First-principles data

trigonal CoNiCu(112̄0) surface [P3m1, no. 156] (6.2 Å slab) was studied in GGA-PBEsol, where its E_surf equals 2.5 J m-2. Within r²SCAN+D3(BJ), a neutral S vacancy (next to 2 Mo and 1 Ti) in TiMo2TaS8 [Pmm2] (24-atom cell) is found to have a density of states within about 0.4 eV of the Fermi energy of 0.391 states/eV per atom. NiZn [C2/m] was studied in GGA-PBE, where its volume per atom equals 12 Å³ per atom. Experiment gives NiZn (Pm-3m) a volume of 12.30 Å³/atom (diffraction). Within HSE06@PBE, a two-dimensional crystal of Janus SnSSe (2-layer-thick film) is found to have a calculated minimum direct energy gap of 1.870 eV. The (110) surface of RuCoSi2 [P4/mmm] (6.1 Å film) was studied in SevenNet-0 (machine-learned potential), where its E_surf equals 0.8 J m-2. TiWSi4 [F222] was studied in PET-OMat-S (machine-learned potential), where its bulk modulus B equals 179 GPa. tetragonal ordered Fe₂Sb₀.₅As₀.₅ [P4mm, no. 99] was studied in GGA-PBEsol, where its net magnetic moment μ equals 1.2 μB/atom. Within HSE06@PBE, zinc-blende GaP(110) surface (11.6 Å slab) is found to have a calculated energy band gap of 1.8 eV. Experiment gives GaP (F-43m) a band gap of 2.2 eV (p-type). A neutral Y-site vacancy in tetragonal Y₂BiO₂ [I4/mmm, no. 139] ((001) biaxial strain ε = -0.75% (indexed on the ordered crystal's axes), 25 atoms per cell, elemental reference states) was studied in r²SCAN+SOC (remark: doubtful: it includes the strain energy of another functional's geometry), where its E_form equals 7.6 eV. Within PBE+D3(BJ), Br substituting for S (site 1 of 3) in HfZrS3Se [P3m1] (1 in 12) is found to have a substitution energy E_sub of 0.3 eV. Within HSE06, orthorhombic TiPN₃ [Amm2, no. 38] is found to have a calculated energy band gap of 1.7 eV. A Bi atom occupying a Se lattice site (site 3 of 3) in a sheet of ordered Sb₂Se₁.₅Te₁.₅ (1 in every 6 substituted) was studied in HSEsol, where its calculated HOMO-LUMO gap equals 0.000 eV. B substituting for Ge (site 2 of 2) in GeO2 [Cmmm] (under +0.75% of biaxial strain in the (110) plane, 25% B) was studied in GGA-PBE (remark: doubtful: the moment doesn't fit the electron count, so bands are partly filled on this k-mesh), where its total spin moment ms of the cell equals 0.879 Bohr magnetons and its maximum spin magnetic moment on a single atom equals 0.299 Bohr magnetons. Si2GeN4 [P1] was studied in GGA-PBE, where its formation energy from the elements equals -0.7 eV/atom. Within GGA-PBE, a N atom occupying a C lattice site in hexagonal Tl₂VCS [P6̄m2, no. 187] (1 in every 7 substituted) is found to have a density of states within about 0.4 eV of the Fermi energy of 0.451 states/eV per atom, a spin polarization around the Fermi energy of 53.28 %, a total spin moment ms of the cell of 7.26 Bohr magnetons and a maximum spin magnetic moment on a single atom of 1.197 Bohr magnetons. Within GGA-PBEsol, a neutral Ga-site vacancy in NaTl-type LiGa (32 atoms per supercell) is found to have a density of states within about 0.4 eV of the Fermi energy of 0.165 states/eV per atom. Within GGA-PBE, neutral antisite Mg on the Zn sublattice in cubic Mg₂AgZn [Fm3̄m, no. 225] (supercell size: 32 atoms, reference: pure elements) is found to have an E_form of 0.2 eV. Within GGA-PBEsol, a Cl atom occupying a B lattice site in hexagonal MgBC [P6̄m2, no. 187] (12.5% Cl doping) is found to have a mean dopant–neighbour distance over the 3 closest atoms of 1.842 angstrom and a ΔV/V (per-atom volumes) of 44.83 %. An Y atom occupying a Gd lattice site (site 2 of 2) in cubic Gd₂O₃ (1 in every 16 substituted) was studied in GGA-PBEsol, where its total spin moment ms of the cell equals 105 Bohr magnetons and its maximum spin magnetic moment on a single atom equals 6.785 Bohr magnetons. monoclinic AlTaO₄(010) surface [C2/c, no. 15] (5.0 Å slab) was studied in HSE06@PBE, where its calculated minimum direct energy gap equals 5.101 eV. trigonal SnPt₃S₈ [P3̄m1, no. 164] was studied in PBE+D3(BJ), where its formation energy from the elements equals -0.5 eV/atom. tetragonal ordered AlP₀.₈As₀.₂(100) surface [I4̄, no. 82] (13.1 Å slab) was studied in PBE+D3(BJ), where its calculated energy band gap equals 0.4 eV. orthorhombic YScInN₃ [Imm2, no. 44] was studied in GGA-PBE (remark: doubtful), where its harmonic average of the effective mass of holes over crystal directions equals 0.646 m_e. A slab cut parallel to the (110) plane of Cu (thickness of about 10 Å, with substitution of the outermost Cu by Ni) was studied in GGA-PBE (remark: doubtful), where its density of states within about 0.2 eV of the Fermi energy equals 0.893 states/eV per atom and its spin polarization around the Fermi energy equals -51.39 %.